HSE06 gives NaMgGeSe3 (C2/m, monoclinic) a calculated minimum direct energy gap of 3.03 eV and a calculated Eg (with SOC) of 2.94 eV.
r²SCAN predicts that Ag2In8As7Te3 (C2) has a volume per atom of 29.9 Å³ per atom.
r2SCAN+rVV10 predicts that Ag2GeS3 (Cmc2_1, orthorhombic) has a calculated energy gap of 0.93 eV. Measurements on it find a band gap of 1.98 eV (optical absorption edge).
r²SCAN gives a (20-21)-oriented surface of yttrium iron silicide YFe3Si2 (P6/mmm, hexagonal) a surface energy γ of 1.94 J/m².
r2SCAN+U predicts that NiHf(BO3)2 (C2/c, monoclinic) has a shear modulus of elasticity of 93 GPa and a Young modulus of 240 GPa.
r²SCAN gives BaTaSbO6 (P312, trigonal) an incompressibility of 94 GPa.
r²SCAN predicts that a (21-31)-oriented surface of La-Pd compound LaPd5 (P6/mmm, hexagonal) has a surface energy γ of 1.47 J/m².
r²SCAN predicts that a (103)-oriented surface of cobalt boride Co3B (I4/mcm, tetragonal) has a vacuum work function of 4.62 eV.
r2SCAN with independent particles and HSE06's gap, where absorption reaches 1 per μm predicts that wurtzite GaAs (P6_3mc, hexagonal) (gap: HSE06, wavelength: 589, thickness: 500) has an E(α = 1 μm⁻¹) of 1.46 eV.
r²SCAN predicts that In2Si2O5 (Iba2, orthorhombic) (no spin) has a formation energy of -2.24 eV per atom.
r2SCAN+rVV10 gives the strontium vanadium oxide Sr7V4O17 (R-3m, rhombohedral) a mass density of 4.11 g/cm³, an energy relative to competing phases of 89 meV/atom and an E_coh of 5.98 eV per atom.
r²SCAN gives a (107)-oriented surface of Zr-Pd-Au compound Zr6Pd2Au (I4/mmm, tetragonal) a surface energy γ of 1.74 J/m².